When AlCu [P63/mmc, #194] is calculated with PET-OMat-S (machine-learned potential), the V/N is 13.6 Å³ per atom. Experiment gives AlCu (C2/m) a volume of 14.03 Å³/atom (diffraction).

When zinc-blende cadmium selenide (+1.6% equibiaxial strain in (001)) is calculated with DFT-PBEsol, the frequency of the lowest Γ-point optical mode (negative values denote imaginary frequencies) is 162.5 cm⁻¹, the average lattice thermal conductivity at 300 K is 8.788 W/m·K, the κph(300 K) perpendicular to the c axis is 8.842 W/m·K, the lattice thermal conductivity κL along c at 300 K is 8.682 W/m·K and the Tr(κL)/3 at 300 K with zero isotopic mass variance is 9.065 W/m·K. In the lab, unstrained CdSe (hexagonal, P63mc) shows a thermal conductivity of 0.09 W/(cm K) and a thermal conductivity of 6.9 W/(m K) (single crystal, along c). In the lab, unstrained CdSe (hexagonal, point group 6mm, P63mc) shows a thermal conductivity of 6.2 W/(m K) (single crystal, in the basal plane, 293 K).